{"formula": "3C-SiC", "sg": "F-43m, #216", "case": "-1% equibiaxial strain in (001)", "xc": "MACE-MPA-0+D3(BJ) (machine-learned potential)", "mean atomic volume [Å3/atom]": 10, "experiment": "unstrained SiC (F-43m): volume = 10.35 Å³/atom (diffraction)"}
{"formula": "SrCa2F6", "sg": "I4/mmm", "xc": "DFT (PBE)", "static relative permittivity": 9}
{"formula": "ordered MgS0.5Te0.5", "sg": "P3m1, #156", "case": "+2% equibiaxial strain in (11-20)", "xc": "DFT (PBEsol)", "remark": "without LO-TO splitting", "highest phonon wavenumber at q = 0 (without LO–TO splitting) [cm⁻¹]": 332}
{"formula": "Cs2ScInBr6", "sg": "Fm-3m, #225", "xc": "PET-MAD-S 1.6 (machine-learned potential)", "formation energy from the elements [eV atom⁻¹]": -1.9}
{"formula": "Cd2Pb2S3Se", "sg": "P3m1, #156", "xc": "DFT (PBEsol)", "electron band mass [m_e]": 0.28}
{"formula": "SnGeSeTe", "sg": "R3m, #160", "xc": "DFT (PBE)", "remark": "without LO-TO splitting", "highest phonon wavenumber at q = 0 (without LO–TO splitting) [cm⁻¹]": 165}
{"formula": "4H-Cu", "sg": "P6_3/mmc, #194", "xc": "MACE-MPA-0 (machine-learned potential)", "remark": "without LO-TO splitting", "highest phonon wavenumber at q = 0 (without LO–TO splitting) [cm⁻¹]": 237}
{"formula": "ZrWAlC", "sg": "P-3m1", "case": "P3m1 order with 17% unlike pairs", "xc": "DFT (PBE)", "average DOS within approximately ±0.4 eV of the Fermi level [states/eV per atom]": 0.389}
{"formula": "WSTe", "sg": "R3m, #160", "case": "-0.5% equibiaxial strain in (0001)", "xc": "HSE06@PBE", "calculated E_gap [eV]": 0.9}
{"formula": "wurtzite CdTe", "sg": "P6_3mc, #186", "xc": "revPBE+D3", "G_VRH [GPa]": 10.22, "VRH Young's modulus [GPa]": 28.21, "elastic constant C11 [GPa]": 53.03, "elastic constant C12 [GPa]": 35.15, "elastic constant C13 [GPa]": 28.64, "experiment": "CdTe (F-43m): shear modulus = 14.2 GPa, Young's modulus = 36.5 GPa (polycrystal, 298 K, hot-pressed Irtran)"}
{"formula": "CuAsTe2", "sg": "R-3m, #166", "xc": "SevenNet-0 (machine-learned potential)", "B_0 [GPa]": 66}
{"formula": "TaNbC", "sg": "P3m1, #156", "xc": "PET-OMAD-S (machine-learned potential)", "formation energy from the elements [eV atom⁻¹]": -0.6}